Computed values

r²SCAN+rVV10 gives rock-salt PbSe (Fm-3m) a volume per atom of 28.9 Å3/atom. In the lab, PbSe (Fm-3m) shows a volume of 28.71 Å³/atom (diffraction).
r2SCAN meta-GGA gives Ba8Hf3Sb4O24 (Cmmm) a ρ_calc of 7.32 g/cm3, an energy above the convex hull of competing phases of 15 meV per atom and an E_coh of 5.77 eV per atom.
DFT (PBEsol) gives Ba3Th3MoSb2(11-20) surface (P-62m, No. 189) a surface energy per unit area of 0.61 J/m².
RPBE predicts that the (112) surface of IrCu2Zn5 (P4/mmm) (slab: large) has a H adsorption energy (RPBE) of -0.39 eV, a S adsorption energy (RPBE) of -1.02 eV and a difference in energy of adsorption (H minus S) at the GGA-RPBE level of 0.63 eV.
r²SCAN+U gives La6Zn4O13 (Cm, No. 8) a bulk modulus of 98 GPa.
HSE06 hybrid DFT gives Tl2TiO5 (Pnma) a calculated energy band gap of 1.92 eV.
r2SCAN meta-GGA gives AgCuCdSiSe4 (I-4, No. 82) an electronic contribution to the dielectric constant from r2SCAN of 8.08.
HSE06 hybrid DFT gives Ge9Se16F4 (P1, No. 1) a calculated energy band gap of 2.49 eV.
r2SCAN meta-GGA predicts that NiPSe (P213, No. 198) has a net magnetization of 0.00 Bohr magnetons per atom.
DFT (PBEsol) gives SrZr2N3 (P-3m1, No. 164) a volume per atom of 13.3 Å3/atom.
r2SCAN meta-GGA gives the V_O^× defect in Sr4AlTi3O12 (Im-3m, No. 229) (O-rich) a defect formation energy of -0.31 eV.
HSE06 hybrid DFT gives KUO3 (Pm-3m) a calculated minimum direct band gap of 3.77 eV.
r²SCAN+rVV10 gives LiGaGeSe4 (I-4, No. 82) a ρ_calc of 4.45 g/cm3, an energy above the convex hull of competing phases of 3 meV per atom and an E_coh of 3.51 eV per atom.
r²SCAN+rVV10 predicts that CdRh2Se4 (Fd-3m, No. 227) has a net magnetization of 0.00 Bohr magnetons per atom.
r2SCAN meta-GGA predicts that Na2B5C2N3 (C2221, No. 20) has an energy above the convex hull of competing phases of 21 meV per atom and an E_coh of 6.00 eV per atom.
DFT (PBEsol) predicts that NaZr3O2N2 (R-3m, No. 166) has a bulk modulus of 159 GPa.